First-principles data

* GeIr4Si3 in R3, no. 146, at the lattice parameters of Co4GeSi3: DFT (PBEsol) calculated band gap 0.00 eV
* Cd3Lu5Nd3V in P6_3mc, no. 186: DFT (PBE) lattice constant a 10.59 Å, lattice constant c 6.811 Å
* InP in P63mc, on the lattice of InAs: DFT-LDA calculated band gap 0.00 eV; vs expt.: InP (P63mc): band gap = 1.42 eV (nanostructure, 300 K, photoluminescence)
* hexagonal La2O3 in P-3m1, no. 164, +1% (0001) biaxial strain, out-of-plane dimension fixed: SevenNet-0 (machine-learned potential) energy relative to the unstrained cell 3.043 meV/atom, mean in-plane stress, positive in tension 2.871 GPa